DFT results

With PET-OMAD-S (machine-learned potential), we obtain for a (100) slab of La₂Bi [I4/mmm, No. 139] (6.9 Å film) a surface energy γ of 0.61 J/m².
With DFT (PBE), we obtain for Al substituting for Si in orthorhombic PtSi [Pnma] (1 in 16) an energy of substitution of -0.94 eV.
Calculations on shcherbinaite (vanadium pentoxide) with SevenNet-0+D3(BJ) (machine-learned potential) yield a volume of 13.2 A^3/atom. Experimentally, V2O5 (Pmmn) has a volume of 12.65 Å³/atom (diffraction).
Calculations on a free-standing 2D crystal of aluminum chloride with DFT (PBE) yield a cell parameter a of 6.021 angstrom and a thickness excluding van der Waals radii of 2.682 angstrom.
Calculations on Pt₄S₂SbSe₅ [Cm, No. 8] (close pair) with vdW-DF yield a density of states N(E) averaged over approximately E_F ± 0.4 eV of 0.244 states/eV per atom.
Calculations on SrCu₂O₂ [I4₁/amd, No. 141] with SevenNet-0 (machine-learned potential) yield an enthalpy of formation of -1.40 eV/atom.
Calculations on a (112̄0) slab of SrCdF₄ [R3̄m, No. 166] (7.9 Å film) with DFT-LDA yield an IP of 7.01 eV.
With DFT-LDA, we obtain for a free-standing 2D crystal of TaMoS₄ [Pmmn, No. 59] (2 layers) a vacuum work function of 6.21 eV.
With r2SCAN meta-GGA, we obtain for neutral V_{Th} (next to 4 Ga and 8 Si) in ThGaSi [I4̄m2, No. 119] (30-atom cell) an average nearest-neighbor outward relaxation at the defect site of -0.056 angstrom and a maximum displacement of a host atom from its unrelaxed position of 0.167 angstrom.
Calculations on a (101̄0) slab of CoFe [R3̄m, No. 166] (5.0 Å film) with DFT (PBEsol) yield a surface energy γ of 2.81 J/m².
Calculations on Co₃Tc [Pm3̄m, No. 221] with DFT (PBE) yield an isotropically averaged Drude plasma energy of 5.479 eV, an orientation-averaged ρλ product of 5.429 10⁻¹⁶ Ω m², a mixing enthalpy (reference states: Tc and Co, both in space group Fm3̄m) of 74.14 meV/atom, a Poisson's ratio ν_H in the Hill approximation of 0.273, a polycrystalline longitudinal elastic wave velocity v_l of 6.566 km s⁻¹ and an isotropic aggregate V_S of 3.667 km s⁻¹.
With DFT (PBE), we obtain for the (101) surface of CaCo2Ge2 [I4/mmm] (11.1 Å film) a surface energy γ of 1.47 J/m².
Calculations on a (001) film of TiCu2 (about 9 Å thick (on the ordered crystal's own axes), with Ru for the outermost Cu) with DFT-LDA yield a vacuum work function of 4.76 eV.
With SevenNet-l3i5 (machine-learned potential), we obtain for neutral Bᵢ in MoW₂N₃ [R32, No. 155] (24-atom cell, from the pure elements) a defect formation energy of 1.76 eV.
With DFT (PBEsol), we obtain for a (112̄0) slab of SrInAl₂Sb [P3m1, No. 156] (9.0 Å film) a vacuum work function of 3.30 eV.
Calculations on the (010) surface of NbMnP [Pnma] (5.4 Å film) with SevenNet-0 (machine-learned potential) yield a surface energy γ of 2.18 J/m².
With PET-MAD-S 1.6 (machine-learned potential), we obtain for SnGe₃HfSiN₈ [Pm, No. 6] a compression modulus of 139 GPa.
With r2SCAN meta-GGA, we obtain for Sc₂Au₂SnGe [P4̄m2, No. 115] a θ_D from the mean sound velocity of 282.6 K.
Calculations on Al_{Si} (site 2 of 6) in SnGeSi₃ [R3m, No. 160] (1 in 18) with r2SCAN+SOC (remark: doubtful) yield a density of states N(E) averaged over approximately E_F ± 0.4 eV of 0.097 states/eV per atom.
With PBE+D3(BJ), we obtain for a free-standing 2D crystal of NbW₃S₈ [Cm, No. 8] (2 layers) a vacuum work function of 5.75 eV.
Calculations on a (001) slab of Mg₂LaNi [Cmcm, No. 63] (12.4 Å film) with r2SCAN meta-GGA yield a density of states N(E) averaged over approximately E_F ± 0.2 eV of 0.467 states/eV per atom.
Calculations on neutral V_{Ge} in simple cubic germanium (32-atom cell, from the pure elements) with DFT (PBE) (remark: doubtful) yield a defect formation energy of 0.57 eV. When Ge (diamond cubic, Fd-3m) is measured, the vacancy formation energy is 2 eV (approximate, charged vacancies, quenching).
With LAK, we obtain for Zr₃ScB₂C₄ [Amm2, No. 38] a density of states N(E) averaged over approximately E_F ± 0.4 eV of 0.249 states/eV per atom.
Calculations on a (112̄0) slab of Hf₃NbC₄ [R3̄m, No. 166] (6.5 Å film) with r2SCAN meta-GGA yield a vacuum work function of 3.36 eV.
With rev-vdW-DF2, we obtain for a free-standing 2D crystal of WMoSTe₃ [Pmc2₁, No. 26] (1 layer) an enthalpy of formation of -0.26 eV/atom.
Calculations on a (010) slab of ScCoSi [Pnma, No. 62] (8.0 Å film) with DFT (PBE) yield a surface energy γ of 2.07 J/m².
Calculations on WMo₃S₈ [Pmm2, No. 25] with vdW-DF yield a theoretical largest energy gap near the Fermi level of 0.821 eV and a theoretical HOMO-LUMO energy gap ΔE_HL of 0.821 eV.
With PET-OMAD-S+D3(BJ) (machine-learned potential), we obtain for AlInO3 [P63/mmc] a volume of 10.8 A^3/atom.
With DFT (PBEsol), we obtain for the (11-20) surface of Y2ScInN4 [R-3m] (5.0 Å film) a surface energy γ of 2.42 J/m².
With DFT (PBE), we obtain for Co₂MnWP₂ [Pmn2₁, No. 31] an enthalpy of formation of -0.53 eV/atom.
With rVV10, we obtain for neutral Vac_{Te} (site 2 of 3) in MoVSTe₃ [P3m1, No. 156] (24-atom cell) a total magnetic moment per cell of 0.040 Bohr magnetons and a max. atomic spin moment m_s of 0.014 Bohr magnetons.
With MACE-MPA-0 (machine-learned potential), we obtain for a free-standing 2D crystal of As₂Sb₂SeS₅ (remark: doubtful: it relaxed to a cell whose proportions differ from the given one's by over 8%) an enthalpy of formation of -0.17 eV/atom.